Calculations on Sn₂Ge₃SiN₈ (C2) (+1.2% biaxial strain in the (001) plane) with PBE yield a longest Si bond length in the first coordination shell of 1.779 Å and a strain along the (001) plane normal of -0.764 %.
With PET-OMat-S (machine-learned potential), we obtain for In₂AlAs₃ (I4̄m2) (-3.6% biaxial strain in the (110) plane, other dimensions held) (remark: without LO-TO splitting) a highest Γ-point phonon frequency of 352 cm^-1.
With LDA, we obtain for MnAs (manganese monoarsenide) (Fm3̄m) a V/N of 15.3 Å^3/atom. Measurements on MnAs (Pnma) find a volume of 16.73 Å³/atom (diffraction).
Calculations on ordered Co₂Si₀.₅Ge₀.₅ (P6̄m2) with PBE yield a density of states within about 0.2 eV of the Fermi energy of 1.022 states/eV per atom.
Calculations on RuCoNi (P3m1) (+3% biaxial strain in the (0001) plane) with PET-OMat-S (machine-learned potential) yield a strain-induced change in total energy of 29.63 meV/atom and an avg. in-plane stress (+ = tension) of 12.35 GPa.
Calculations on Ge₂SbAsTe₅ (P3m1) with rev-vdW-DF2 yield a V/N of 28.8 Å^3/atom.
Calculations on WTeS₆ (P4/mmm) with PET-MAD-S 1.6 (machine-learned potential) yield a lowest zone-center optical phonon frequency (negative if imaginary) of -149.4 cm^-1.
With PBE, we obtain for Sr₂MgIrO₆ (Fm3̄m) (-1% biaxial strain in the (111) plane) a lattice constant a of 7.923 Å, a mass density of 6.515 g/cm³, a nearest-neighbor distance averaged over all atoms of 2.116 Å, a smallest first-neighbour distance of strontium of 2.785 Å, a longest Sr bond length in the first coordination shell of 2.829 Å and a strain along the (111) plane normal of 0.767 %.
Calculations on LuZrNO2 (Pmma) with PBEsol yield a V/N of 13.6 Å^3/atom.
Calculations on MnCoSeTe (P3m1) (+1.5% uniaxial strain along [0001], other dimensions held) with PBEsol yield a net spin moment of 0.78 μ_B/atom.
With rigid-ion Morse (force field), we obtain for Sn₂GeSiO₈ (I4̄) a C11 of 297.0 GPa, a C12 of 321.1 GPa, a C13 of 83.32 GPa, a C33 of 161.4 GPa and a C44 of 30.87 GPa.
Calculations on InGaAl₂N₄ (P3m1) with PBEsol yield a V/N of 11.9 Å^3/atom.
Calculations on BaSrTi₂O₆ (BST 50/50) (P4/mmm) (+1% uniaxial strain along [001], other dimensions held) with optB88-vdW yield a computed band gap of 1.75 eV. Experiment gives Ba0.5Sr0.5TiO3 (alloy, Pm-3m) an optical gap of 3.2 eV (film, spin-coated at 8000 rpm on Si, annealed at 850 C, Tauc plot from reflectance).
Calculations on LaCrGe₂ (Cmcm) with PBE (remark: doubtful: it includes the strain energy of another functional's geometry) yield an E_f of -0.41 eV/atom.
With PBE+D3, we obtain for CdHgBr2I2 (P-4m2) (remark: doubtful) an orientationally averaged effective hole mass (harmonic average) of 0.673 m₀.
With rSCAN, we obtain for rock-salt indium(III) nitride (Fm3̄m) a computed band gap of 0.48 eV. In experiments on InN (P63mc), the band gap is 0.7 eV (photoluminescence).